Simulation summary

InGa7P5As3 in Cm / PET-OMAD-S (machine-learned potential) / energy of formation: -0.34 eV/atom
Zr3HfSe8 in C2/c / DFT (PBE) / energy of formation: -1.23 eV/atom
AlGaP2 in R3m / vdW-DF-C09 (remark: doubtful: it includes the strain energy of another functional's geometry) / energy of formation: -0.48 eV/atom
AlCdS2Cl in P2/m / DFT (r2SCAN) / energy of formation: -0.93 eV/atom
Ag5FeSi2O8 in C2 / PBE+U / energy of formation: -1.54 eV/atom
WAlN in P4/nmm / PET-OMAD-S (machine-learned potential) / energy of formation: -0.28 eV/atom
Dy9Co2As4 in P4/mbm / DFT (PBE) / energy of formation: -0.84 eV/atom
GaRhMn2 in P4/mmm / DFT (LDA) (remark: doubtful: it includes the strain energy of another functional's geometry) / energy of formation: 0.12 eV/atom
InSc2YN4 in I4/mmm / r2SCAN+D3(BJ) / energy of formation: -1.57 eV/atom
PbSnO3 in P4mm / DFT (LDA) / energy of formation: -1.67 eV/atom
Ni3Pd2PtSi3 in Amm2 / MACE-MPA-0 (machine-learned potential) / energy of formation: -0.63 eV/atom
PtCo2Fe3 in Cmmm / revPBE (remark: doubtful: it includes the strain energy of another functional's geometry) / energy of formation: -0.09 eV/atom
Sc2ZnS2Se2 in Cmm2 / DFT (PBEsol) (remark: doubtful: it includes the strain energy of another functional's geometry) / energy of formation: -1.25 eV/atom
Cu2NiSn in F-43m / WC / energy of formation: -0.07 eV/atom; vs measured: Cu2NiSn (alloy, Fm-3m): formation enthalpy = -56.39 kJ/mol (298 K, tin solution drop calorimetry)
TaPbGe2 in Pmm2 / AM05 / energy of formation: 0.72 eV/atom
CrMnB7C in Pm / DFT (PBEsol) / energy of formation: -0.18 eV/atom
Ru4GeSi3 in R3 / DFT (PBE) (remark: doubtful: it includes the strain energy of another functional's geometry) / energy of formation: -0.50 eV/atom
NiFe3O in Pm-3m / DFT (PBEsol) / energy of formation: -0.21 eV/atom
Al2Cu2SrO6 in I4/mcm / MACE-MPA-0 (machine-learned potential) / energy of formation: -1.93 eV/atom
HfVCN in R3m / PET-OMAD-S (machine-learned potential) / energy of formation: -1.14 eV/atom
Gd2GeSi3 in Pnma / PBE+U / energy of formation: -0.47 eV/atom
TaWZrC3 in P3m1 / DFT (PBEsol) / energy of formation: -0.52 eV/atom
SnSb2O6 in R3 / DFT (PBE) / energy of formation: -0.97 eV/atom
NiPtCoAl in Pmmm / PET-OMat-S (machine-learned potential) / energy of formation: -0.47 eV/atom
WPdS3Se in P3m1 / rev-vdW-DF2 / energy of formation: -0.41 eV/atom
BiLaBaCl8 in C2 / PBEsol+D3(BJ) (remark: doubtful: it includes the strain energy of another functional's geometry) / energy of formation: -2.24 eV/atom
Al2Zn2O5 in P6_3/mmc / DFT (PBE) / energy of formation: -2.23 eV/atom
Hf3Nb3SnSb in R3 / PET-OMat-S (machine-learned potential) / energy of formation: -0.22 eV/atom
VTa3O10 in Pm / DFT (PBEsol) / energy of formation: -2.75 eV/atom
Cu4RbS3 in P4/mmm / DFT (r2SCAN) / energy of formation: -0.54 eV/atom
SnTiSe4 in P-3m1 / DFT (LDA) (remark: doubtful: it includes the strain energy of another functional's geometry) / energy of formation: -0.69 eV/atom
HfZr4N5 in I4/m / DFT (PBE) / energy of formation: -1.76 eV/atom